{"formula": "Ge2SiC3(010) surface", "sg": "#8", "case": "slab thickness = 6.4 Å", "xc": "hybrid DFT (HSE06)", "ionization potential [eV]": 5.01}
{"formula": "In2AlP3(11-20) surface", "sg": "#156", "case": "slab thickness = 8.1 Å", "xc": "DFT-PBE", "ionization potential [eV]": 5.42}
{"formula": "KO4Cl", "case": "(001) film, thickness t ≈ 7 Å", "xc": "DFT (LDA)", "ionization potential [eV]": 7.50}
{"formula": "TaVO5", "sg": "P21/m", "case": "(010) surface, 9.3 Å film", "xc": "DFT-PBE", "ionization potential [eV]": 6.44}
{"formula": "ZrCoBi(110) surface", "sg": "#216", "case": "slab thickness = 4.4 Å", "xc": "HSE03", "ionization potential [eV]": 4.04}
{"formula": "Ga3P2As", "sg": "I-4m2", "case": "(100) surface, 5.8 Å film", "xc": "HSE06@PBE", "ionization potential [eV]": 5.59}
{"formula": "MoSSe", "sg": "#186", "case": "sheet, layer count 3", "xc": "DFT (r2SCAN)", "remark": "doubtful", "ionization potential [eV]": 3.98}
{"formula": "AlBN2", "sg": "Cm", "case": "(010) surface, 5.3 Å film", "xc": "DFT-PBEsol", "ionization potential [eV]": 5.11}
{"formula": "SnGeN2(010) surface", "sg": "#46", "case": "slab thickness = 7.7 Å", "xc": "DFT-PBEsol", "ionization potential [eV]": 4.74}
{"formula": "ZrTiO4(100) surface", "sg": "#12", "case": "slab thickness = 15.2 Å", "xc": "DFT-PBEsol", "ionization potential [eV]": 6.03}
{"formula": "AlN", "case": "(110) film, around 11 angstroms thick, outermost aluminum swapped out for boron", "xc": "PW91", "ionization potential [eV]": 6.49}
{"formula": "wurtzite ZnO(10-10) surface", "case": "slab thickness = 11.2 Å", "xc": "DFT-PBEsol", "ionization potential [eV]": 5.85, "experiment": "ionisation energy 8 eV ((10-10) face)"}
{"formula": "AgCu2Cl3", "sg": "I-4m2", "case": "(100) surface, 5.7 Å film", "xc": "DFT-PBEsol", "ionization potential [eV]": 5.04}
{"formula": "CdZnSeTe", "sg": "R3m", "case": "(11-20) surface, 8.6 Å film", "xc": "DFT-PBE", "ionization potential [eV]": 5.47}
{"formula": "GeSiO4(001) surface", "sg": "#13", "case": "slab thickness = 9.3 Å", "xc": "DFT (r2SCAN)", "ionization potential [eV]": 7.75}
{"formula": "AlSb(110) surface", "sg": "#216", "case": "slab thickness = 6.6 Å", "xc": "HSE06@PBE", "ionization potential [eV]": 5.25, "experiment": "ionisation energy 5.15 eV (single crystal, (110) face, photoelectric threshold)"}